Simulation summary

* SrIn2P2 (space group No. 194): r2SCAN meta-GGA length of lattice vector a 4.123 Å, lattice constant c 17.94 Å, crystallographic density Dx 4.769 g/cc, average nearest-neighbor distance ⟨dNN⟩ 2.726 Å; vs measured: a = 4.095, c = 17.812 Å (hexagonal layered, single crystal, quoted from earlier crystal growth work)
* Hf2Zr2S3Se5 (space group No. 156), +1.5% biaxial strain parallel to (0001): r²SCAN+D3(BJ) length of lattice vector a 3.779 Å, lattice constant c 24.11 Å, crystallographic density Dx 5.737 g/cc, average nearest-neighbor distance ⟨dNN⟩ 2.627 Å, minimum first-shell distance around Hf 2.561 Å, distance from hafnium to the furthest atom in its first coordination sphere 2.687 Å
* PbHfO3 (space group R3m), -0.75% biaxial strain in the (0001) plane: HSE06 hybrid DFT length of lattice vector a 5.787 Å, lattice constant c 7.288 Å, crystallographic density Dx 10.22 g/cc, average nearest-neighbor distance ⟨dNN⟩ 2.100 Å, minimum first-shell distance around Pb 2.436 Å, distance from lead to the furthest atom in its first coordination sphere 2.436 Å
* half-Heusler MgPtSb: r2SCAN meta-GGA length of lattice vector a 6.293 Å, crystallographic density Dx 9.091 g/cc, average nearest-neighbor distance ⟨dNN⟩ 2.725 Å, minimum first-shell distance around Sb 2.725 Å, distance from antimony to the furthest atom in its first coordination sphere 2.725 Å; vs measured: a = 6.263 Å (filled zincblende type)
* CABB (space group No. 225): r2SCAN meta-GGA length of lattice vector a 11.34 Å, crystallographic density Dx 4.838 g/cc, average nearest-neighbor distance ⟨dNN⟩ 3.056 Å, minimum first-shell distance around Ag 2.812 Å, distance from silver to the furthest atom in its first coordination sphere 2.812 Å; vs measured: a = 11.271 Å
* Ti2GeC (space group R3m): r2SCAN meta-GGA length of lattice vector a 3.066 Å, lattice constant c 19.66 Å, crystallographic density Dx 5.615 g/cc, average nearest-neighbor distance ⟨dNN⟩ 2.271 Å; vs measured: Ti2GeC (P63/mmc): density 5.68 g/cm³ (theoretical density from lattice parameters)
* V3Mo2 (space group No. 166), at a pressure of 6 GPa: r2SCAN meta-GGA length of lattice vector a 4.206 Å, lattice constant c 13.47 Å, crystallographic density Dx 8.318 g/cc, average nearest-neighbor distance ⟨dNN⟩ 2.575 Å, minimum first-shell distance around V 2.570 Å, distance from vanadium to the furthest atom in its first coordination sphere 3.025 Å
* Ac3O4Br (space group No. 123): r2SCAN meta-GGA length of lattice vector a 4.235 Å, lattice constant c 9.870 Å, crystallographic density Dx 7.739 g/cc, average nearest-neighbor distance ⟨dNN⟩ 2.586 Å